Simulation summary

crystal  symmetry  system  theory  calculated bandgap energy [eV]  experiment
Ni₂TlS₂ (nickel thallium sulfide)  #139  (100) face, 5.6 Å film  PBEsol  0.00  bulk Ni2TlS2 (ThCr2Si2-type tetragonal, I4/mmm): band gap 0 eV (metallic, no gap)
Na3LiH4  Pm-3m  -  r²SCAN  4.11  -
intermetallic CaSn  #63  (010) face, 22.9 Å film  PBEsol  0.00  -
STeTi  #156  freestanding sheet, 2 layers  r2SCAN+D3(BJ)  0.00  -